| crystal | symmetry | case | theory | volume [Å³/atom] | lab value |
|---|---|---|---|---|---|
| Pb₆CdTe₇ | I4/mmm | - | GFN1-xTB (tight binding) | 30.1 | - |
| Zr2NbSi2 | P4/mbm | - | r2SCAN | 17.7 | - |
| ordered Hf₀.₅Zr₀.₅O₃ | Pm | - | r²SCAN+D3(BJ) | 11.3 | - |
| NiRh₃Co₄ | P4mm | - | MACE-MPA-0 (machine-learned potential) | 12.3 | - |
| ordered OsAsTe₀.₅Se₀.₅ | P1̄ | - | PET-OMat-S (machine-learned potential) | 19.5 | - |
| Ca₂TiO₄ | P4₁22 | - | PBEsol | 13.4 | - |
| Ga2AlBP3Sb | P3m1 | +0.75% biaxial strain in the (0001) plane | r2SCAN | 20.3 | - |
| Zn₂InSb₂ | I4/mmm | -1.2% biaxial strain in the (110) plane | HSE12s | 25.3 | - |
| Y₃NiLiCuAl₃ | P6̄2c | +0.8% biaxial strain in the (0001) plane | CHGNet 0.3.0 (machine-learned potential) | 19.7 | - |
| Fe₃CoNi₈ | Cmmm | +1.5% biaxial strain in the (001) plane | HSE06 | 11.4 | - |
| Mg₃Lu₄Al | P4/mmm | - | HSE06 | 25.0 | - |
| TiMnS8 | P422 | - | r2SCAN | 17.4 | - |
| NbMo₂Si₃C₆ | P3m1 | - | r2SCAN | 11.8 | - |
| Gd₆TaO₁₂ | R3̄ | - | MACE-MPA-0 (machine-learned potential) | 14.3 | - |
| Hf₅ZrSe₃ | R3 | - | MACE-MPA-0 (machine-learned potential) | 21.0 | - |
| L12 TiCo3 | Pm-3m | - | PBEsol | 11.2 | volume 11.38 Å³/atom (diffraction) |